Computed values

crystal & space group & system & theory & remark & result & experimental value \\
\hline
rhombohedral SrCaNCl & R3m & (0001) biaxial strain, ε = +2.4% & DFT-PBE & without LO-TO splitting & highest-frequency Γ mode without LO–TO splitting 374 cm^-1 & - \\
trigonal Ir$_2$AgCuAl$_{12}$ & P3m1 & at 5 gigapascals & WC & - & electronic density of states near the Fermi level (within about 0.4 eV) 0.344 states/eV per atom & - \\
trigonal NiZnSn$_2$ & P$\bar{3}$m1 & - & DFT-PBEsol & - & Debye temperature derived from elastic moduli 279.4 K & - \\
HgZnS2 & P3m1 & P3m1 order with 12% unlike pairs & PET-OMat-S (machine-learned potential) & - & formation energy per atom -0.43 eV atom⁻¹ & - \\
rhombohedral Li$_2$ClI & R$\bar{3}$m & (10$\bar{1}$0) biaxial strain, ε = -1.2% & DFT (LDA) & - & volume 19.7 Å^3/atom & - \\
rhombohedral LuAl$_3$O$_6$ & R3 & +0.8% axial strain in the [1$\bar{1}$00] direction & DFT-PBE & doubtful & reciprocal of the direction-averaged inverse hole effective mass 2.393 m_e & - \\
BiSeI & Pnma & +0.8% uniaxial strain along [010] & PBE+D3(BJ) & - & strain energy per atom 0.254 meV per atom; uniaxial stress (tension positive) 0.321 GPa & - \\
tetragonal InAl$_7$N$_8$ & P4/mmm & (001) biaxial strain, ε = +2% & DFT-PBEsol & doubtful & electron effective mass m* 0.37 m_e & - \\
tetragonal CuTlSe$_2$ & I$\bar{4}$2d & - & DFT-PBEsol & - & calculated energy gap 0.00 eV & - \\
monoclinic ScGaSi$_2$O$_7$ & C2 & - & DFT-PBE & - & minimum optical phonon frequency ω$_{min}$ at the Γ point (imaginary modes negative) 144.9 cm^-1 & - \\
tetragonal Au$_2$ZnSiS$_4$ & I$\bar{4}$2m & - & DFT-PBEsol & - & volume 20.0 Å^3/atom & - \\
Mg2SeS & P4/mmm & - & GW (G₀W₀@LDA) & - & calculated energy gap 3.45 eV & - \\
Li5NCl2 & R-3m & -1.5% uniaxial strain along [1-100] & DFT-PBEsol & without LO-TO splitting & highest-frequency Γ mode without LO–TO splitting 653 cm^-1 & - \\
magnetite (ferroferric oxide) & - & +2% axial strain in the [001] direction & DFT-PBEsol & - & calculated energy gap 0.00 eV & - \\
Li2Zn3Te4 & P-43m & +0.8% biaxial strain in the (111) plane & GLLB-SC & - & calculated lowest direct band-gap energy E$_{dir}$ 2.159 eV & - \\
B-tantala & - & - & DFT (r2SCAN) & - & D$_{calc}$ 8.714 g cm⁻³; average nearest-neighbor distance 1.896 angstrom; a-axis length 12.85 angstrom; cell parameter along the b axis 4.873 angstrom; length of lattice vector c 5.542 angstrom; conventional unit cell angle β 103.8 deg & a = 12.785, b = 4.854, c = 5.528 Å (X-ray powder diffraction, on the paper's own axes); Ta2O5 (phase not stated): density 8.2 g/cm³ (printed as specific gravity) \\
CaMg & Imma & - & DFT-PBE & - & electronic density of states near the Fermi level (within about 0.4 eV) 0.900 states/eV per atom; relative energy vs. R$\bar{3}$m ordering -39.95 meV per atom & - \\
BiSb3S6 & - & sheet & DFT-PBEsol & - & conduction band minimum below the vacuum level 5.21 eV & - \\
Ti$_4$AlN$_3$ MAX phase & - & (0001) biaxial strain, ε = +1% & WC & - & volume 11.3 Å^3/atom & unstrained Ti4AlN3 (P63/mmc): volume 11.33 Å³/atom (diffraction) \\
orthorhombic GeWO$_5$ & Pmma & +1.5% axial strain in the [100] direction & DFT-PBE & - & longest center-to-vertex distance in the Ge coordination polyhedron 1.991 angstrom; mean strain normal to the load axis -0.431 % & - \\
tetragonal Fe$_5$Co$_2$MnNi$_2$ & P4/mmm & - & PET-OMat-S (machine-learned potential) & - & volume 11.4 Å^3/atom & - \\
monoclinic Sc$_2$InAl$_2$N$_5$ & C2/m & (010) biaxial strain, ε = +1% & DFT-PBEsol & - & longest center-to-vertex distance in the Sc coordination polyhedron 2.388 angstrom; out-of-plane strain normal to (010) -0.434 % & - \\
MoSn2S6 & C2/m & -2.4% biaxial strain in the (001) plane & DFT (LDA) & doubtful: the run may have ended in a false, metastable or unconverged electronic or spin state & net magnetic moment μ 0.05 μB per atom & - \\
Ruddlesden–Popper Sr$_3$Ti$_2$O$_7$ & - & uniaxial [110] strain of -2.4%, laterally clamped & DFT-PBE & - & calculated lowest direct band-gap energy E$_{dir}$ 2.182 eV & - \\